Calculated properties

[DFT (PBEsol)] SnPdMgLi in No. 93: calculated E_gap = 0.00 eV
[DFT (r2SCAN)] CuCo₆Ta in No. 123: calculated E_gap = 0.00 eV
[hybrid DFT (HSE06)] NaBaTiBiO6 in F-43m, +0.5% biaxial strain in the (001) plane (remark: doubtful: two programs disagree under PBEsol): calculated E_gap = 2.26 eV
[r²SCAN+D3(BJ)] WSSe in No. 156: calculated E_gap = 0.84 eV; vs expt.: WSSe (R3m): optical gap = 1.77 eV (film, 1 layer, 295 K, micro-photoluminescence peak)
[hybrid DFT (HSE06)] Pd₅TiSi in No. 123: calculated E_gap = 0.00 eV
[hybrid DFT (HSE06)] Sn₃Pd₂Ag₆Sb in No. 25: calculated E_gap = 0.00 eV
[hybrid DFT (HSE06)] HfCdCu₂Se₄ in No. 121, +1% uniaxial deformation along [001]: calculated E_gap = 2.04 eV
[AK13] ScSbIn₂O₆ in No. 146: calculated E_gap = 2.32 eV